First-principles data

trigonal Y3Cu2Zn in P-3m1, No. 164 by r²SCAN -> bulk modulus B 71 GPa
monoclinic CaMn3O6 in P2_1/c, No. 14 by r2SCAN+U -> theoretical energy band gap 0.94 eV
EuSi2 in P6/mmm by r²SCAN -> V/N 20.4 Å³ per atom [expt.: volume 21.24 Å³/atom (diffraction)]
hexagonal BaPd3Ag2 in P6/mmm, No. 191 by r²SCAN -> density of electronic states at εF 0.33 per eV per atom
Ag2MgAsSe4 in I-4 by r2SCAN+rVV10 -> intensity reflection coefficient at 450 nm 29 %, intensity reflection coefficient at 550 nm 25 %, intensity reflection coefficient at 633 nm 31 %, intensity reflection coefficient at 650 nm 31 %
orthorhombic NaInGeS4 in Cmcm, No. 63 by r2SCAN+rVV10 -> n(In 5s) per atom summed over filled states 0.9, In 5s-band center vs. VBM (occupied states) -6.19 eV, n(In 5p) per atom summed over filled states 1.5, n(Ge 4s) per atom summed over filled states 1.2, Ge 4s-band center vs. VBM (occupied states) -9.87 eV, n(Ge 4p) per atom summed over filled states 2.1
orthorhombic Ca3RhBi2 in Pnma, No. 62 by HSE06 -> theoretical energy band gap 0.00 eV
orthorhombic Ba2SrGe2 in Immm, No. 71 by r²SCAN -> ⟨q_Bader⟩(Ba) 1.10 e, ⟨q_Bader⟩(Sr) 1.26 e, ⟨q_Bader⟩(Ge) -1.73 e
hexagonal Zr3Ir2AuAl3 in P-62m, No. 189 by r²SCAN -> stiffness matrix element C11 261 GPa, stiffness matrix element C12 99.0 GPa, stiffness matrix element C13 148 GPa, stiffness matrix element C33 182 GPa, stiffness matrix element C44 96.1 GPa
monoclinic Ba7Sr5Mo4N16 in P2_1, No. 4 by r2SCAN shifted to the HSE06 gap -> absorption threshold for vertical transitions at α = 1 μm⁻¹ 3.16 eV, theoretical energy difference ΔE (absorption onset minus band gap) 0.09 eV, absorption threshold for vertical transitions at α = 10 μm⁻¹ 3.49 eV, direct absorption coefficient at 589 nm 0.00 per μm, maximum theoretical PV efficiency for a 0.5-micrometer-thick absorber (direct absorption only) 3.0 %
monoclinic K2Zr6O13 in C2/m, No. 12 by r2SCAN shifted to the HSE06 gap -> absorption threshold for vertical transitions at α = 1 μm⁻¹ 6.15 eV, theoretical energy difference ΔE (absorption onset minus band gap) 0.05 eV, absorption threshold for vertical transitions at α = 10 μm⁻¹ 6.40 eV, direct absorption coefficient at 589 nm 0.00 per μm, maximum theoretical PV efficiency for a 0.5-micrometer-thick absorber (direct absorption only) 0.0 %
V6MnNi in Pm-3 by r²SCAN -> density of electronic states at εF 0.88 per eV per atom
orthorhombic Cs4Zn3F10 in Cmce, No. 64 by r²SCAN -> me* 0.49 m0
cubic TiMnIr2 in Fm-3m, No. 225 by r²SCAN -> Js 0.99 T, degree of spin polarisation at the Fermi energy 19 %
monoclinic Sc2O(TeO3)2 in C2/c, No. 15 by r²SCAN -> heat of formation -2.28 eV per atom
BaPt2InGa in P4/nmm by r²SCAN -> absolute value of the nuclear quadrupole coupling constant of indium 19.9 MHz, In NQR frequency ν_NQR (highest line) 3.32 MHz, Vzz at the Ga nucleus -3.69 ×10²¹ V/m², EFG asymmetry parameter η at the Ga site 0.00, absolute value of the nuclear quadrupole coupling constant of gallium 15.2 MHz, Ga NQR frequency ν_NQR (highest line) 7.62 MHz